Computed values

orthorhombic CuC2N3 [#63], -2% strain applied along the [001] axis | HSE06+D3 | computed smallest direct gap: 4.139 eV
alpha-AgGaO2 [R-3m] | MN12-SX | computed smallest direct gap: 3.665 eV [experimental value: AgGaO2 (Pna21): band gap = 2.2 eV (powder)]
triclinic C10H6Te2 [#2], (001) biaxial strain, ε = -1.2% | M06-HF | computed smallest direct gap: 7.984 eV
triclinic AlAsSSe3 [#1], uniaxial ε_[010] = +1.6%, ε_⊥ = 0 | GW (G₀W₀@r2SCAN) | computed smallest direct gap: 2.654 eV